Computed values

At the GGA-PBEsol level, Pd7Cu4In(001) in P-1 (13.2 Å film) shows a calculated band-gap energy of 0.0 eV.
According to GGA-PBEsol, SrAgZn2In in Imm2 has a mean atomic volume of 22 Å^3/atom.
According to r²SCAN, an isolated sheet of Ge8SeS3Te4 (remark: doubtful) has an IP of 4.2 eV.
According to HISS, LaNiGe(11-20) in P63/mmc (4.1 Å film) has a work function φ of 3.9 eV.
According to DD-RSH-CAM, MgCdHg6S8 in P-42m has a calculated largest energy gap near the Fermi level of 1.236 eV and a calculated ε(lowest unoccupied) − ε(highest occupied) of 1.236 eV.
At the GGA-PBEsol level, Mg2IrAl3(10-10) in P63/mmc (13.6 Å film) shows a specific surface energy of 1.0 J/m^2.
At the r²SCAN level, a substitutional H impurity at the O site (site 1 of 5) in NaBaScSi2O7 in P21/m (1 in 14) shows a total spin moment per cell of 1 μB and a maximum spin magnetic moment on a single atom of 0.102 μB.
At the GGA-PBEsol level, Hf3TiPt18In2 in I4mm shows a ΔEf of -0.9 eV per atom.
At the DFT-LDA level, Nb5Mo(010) in Cmmm (20.5 Å film) shows a work function φ of 4.4 eV.
According to GGA-PBEsol, Mo substituting for Y in A-type Y2O3 in P-3m1 (1 in 12) (remark: doubtful: two programs disagree under PBEsol) has a maximum spin magnetic moment on a single atom of 2.294 μB.
According to SevenNet-l3i5 (machine-learned potential), SrPdF6(11-20) in R-3m (14.5 Å film) has a specific surface energy of 0.1 J/m^2.
At the rev-vdW-DF2 level, a neutral interstitial H atom in TaMoS4 in R3m (24-atom cell) shows an average DOS within approximately ±0.4 eV of the Fermi level of 0.247 states/eV per atom.
According to HSE, Ti2CrCN2(001) in Immm (13.3 Å film) has a work function φ of 3.2 eV.
At the r²SCAN level, Fe3InSnPb in Amm2 shows an average DOS within approximately ±0.4 eV of the Fermi level of 0.541 states/eV per atom, a degree of spin polarisation around EF of -27.01 %, a G_Hill of 45.61 GPa, a polycrystalline Young's modulus (Hill) of 113.6 GPa, a maximum spin magnetic moment on a single atom of 2.649 μB and an enthalpy of mixing ΔH_mix from the P6/mmm end members Fe3InSn2 and Fe3InPb2 of 9.245 meV per atom.
At the GGA-PBEsol level, a (001)-oriented film of cerium sesquisulfide (Ce2S3) (about 8 Å thick) shows a total magnetic moment per atom of 0.4 μB per atom.
At the r²SCAN level, Ru2GeSi(100) in P21 (9.5 Å film) shows a calculated band-gap energy of 0.0 eV. Measurements on bulk RuSi0.5Ge0.5 (alloy, P213) find a band gap of 0.2 eV (electrical transport).
According to r²SCAN, a substitutional Eu impurity at the Ba site in Ba2MgAu6Al in R-3m (1 in 6) (remark: doubtful: it includes the strain energy of another functional's geometry) has a substitutional energy of 0.5 eV.
At the HSE level, BaPdInGa(11-20) in R3m (6.7 Å film) (remark: doubtful) shows an average DOS within approximately ±0.2 eV of the Fermi level of 0.498 states/eV per atom.
According to PBEsol+SOC, a substitutional vanadium impurity at the Cu site in 3R beta-CuCNS (25% V) has a total spin moment per cell of 4 μB, a maximum spin magnetic moment on a single atom of 2.707 μB and a max. abs. orbital moment on a single atom of 0.064 μB.
According to DFT-LDA, Rb2LiVS4(010) in Fddd (6.5 Å film) has a calculated band-gap energy of 1.7 eV.
At the GGA-PBEsol level, a neutral Fe vacancy defect in Ca2FeIrO6 in C2/m (40-atom cell, from the pure elements) (remark: not the ground state; doubtful) shows a formation energy of 3.6 eV.
At the r2SCAN+rVV10 level, Ni12P5 in P-1 shows an average DOS within approximately ±0.4 eV of the Fermi level of 0.528 states/eV per atom.
At the r²SCAN level, a substitutional C impurity at the O site (site 5 of 7) in Ba2Ti13O22 in Cmce (1 in 44) shows a calculated ε(lowest unoccupied) − ε(highest occupied) of 0.000 eV.
According to r²SCAN, the (110) surface of LaOH in F-43m (6.0 Å film) has a specific surface energy of 0.9 J/m^2.
According to HSE, CoPtCu2(110) in P4mm (7.5 Å film) has a calculated band-gap energy of 0.0 eV.
At the BEEF-vdW level, RuCo4Ni2(100) in I4mm (6.3 Å film) (remark: doubtful: the cells may differ in a second way, such as a distortion that only some of them made, so their differences needn't come from the stated change) shows a work function φ of 4.7 eV.
At the HSE level, VSn(001) in I4/mmm (7.4 Å film) shows a work function φ of 4.5 eV.
At the optPBE-vdW level, a substitutional P impurity at the N site in H4MnAs3NS6 in R3 (1 in 4) shows a total spin moment per cell of 20 μB and a maximum spin magnetic moment on a single atom of 4.260 μB.
At the HSE12s level, CaZrFe4Si4 in P4/mmm shows an average DOS within approximately ±0.4 eV of the Fermi level of 0.337 states/eV per atom and a degree of spin polarisation around EF of -22.17 %.
At the GGA-PBEsol level, a substitutional Tl impurity at the In site (site 1 of 2) in ThIn2PbTe4 in P2/m (1 in 8) shows a substitutional energy of -0.3 eV.
According to r²SCAN, a (010) slab of bismuth niobate (BiNbO4) in C2/c (16.8 Å film) has an IP of 7.6 eV.
According to r²SCAN, Nb substituting for Si in ThSi2-type YSi2 in I41/amd (1 in 20) has a substitutional energy of 0.7 eV.